Calculations on monoclinic Be2CdCsO4Rb (Cm) with r²SCAN yield a calculated minimum vertical band gap of 3.067 eV. Calculations on hexagonal GeIr (P63/mmc) with r²SCAN+SOC yield a density of states within about 0.4 eV of the Fermi energy of 0.397 states/eV per atom. With r²SCAN, we obtain for D019 Fe3Sn (P63/mmc) (+2.4% biaxial strain in the (0001) plane) a mean atomic volume of 15 A^3/atom. Measurements on unstrained Fe3Sn (P63/mmc) find a volume of 13.98 Å³/atom (diffraction). Calculations on tetragonal OSc2 (P4/nmm) with GGA-PBEsol yield a lowest Γ-point phonon frequency excluding acoustic modes (imaginary reported as negative) of 160.7 cm-1. Calculations on tetragonal ordered Sc0.75Al0.25N (I4/mmm) (pressure: 5 GPa) with vdW-DF-C09 yield a calculated minimum vertical band gap of 0.270 eV. With SCAN, we obtain for tetragonal platinum(II) sulfate (I-4) (remark: doubtful) a mh* (harmonic average over directions) of 2.193 m_0. With HSE, we obtain for Sn2GePb5 (Cmm2) a mean atomic volume of 37 A^3/atom. With sX-LDA, we obtain for α-O (C2/m) (at 1.5 GPa) a largest on-site spin moment of 0.888 μB. Calculations on trigonal GaHNaP (P3m1) with GGA-PBEsol yield a calculated minimum vertical band gap of 2.165 eV. Calculations on orthorhombic AuCsHgTe2 (Cmme) with r²SCAN yield an average electron effective mass of 0.48 m_0. Calculations on hexagonal NRuTa2 (P-6m2) with PET-OMat-S (machine-learned potential) yield a formation enthalpy of -0.5 eV per atom. With PET-OMAD-S (machine-learned potential), we obtain for orthorhombic zirconium monogermanide (Cmcm) ((001) biaxial strain, ε = +1.5%) (remark: without LO-TO splitting) a top zone-centre optical mode of 244 cm-1. With HSE, we obtain for trigonal C4MoSiV2 (P3m1) a density of states within about 0.2 eV of the Fermi energy of 0.314 states/eV per atom. With HSE06+BSE, we obtain for trigonal strontium metaniobate (P-31m) an Eb (lowest direct exciton) of 0.985 eV, a lowest optically allowed excitonic transition energy of 4.375 eV and a n at 589 nm including e–h interaction of 2.216. With optB86b-vdW, we obtain for bismuthinite (bismuth(III) sulfide) (remark: doubtful: it includes the strain energy of another functional's geometry) a formation enthalpy of -0.5 eV per atom. Experimentally, Bi2S3 (Pnma) has a formation enthalpy of -143.1 kJ/mol (orthorhombic, 298 K). Calculations on monoclinic N3ScW (Pm) with PET-MAD-S 1.6 (machine-learned potential) yield a lowest Γ-point phonon frequency excluding acoustic modes (imaginary reported as negative) of 161.1 cm-1, a directionally averaged lattice thermal conductivity κL at 300 K of 15.11 W/(m K) and a lattice thermal conductivity (κxx + κyy + κzz)/3 at 300 K with one isotope per element of 15.16 W/(m K).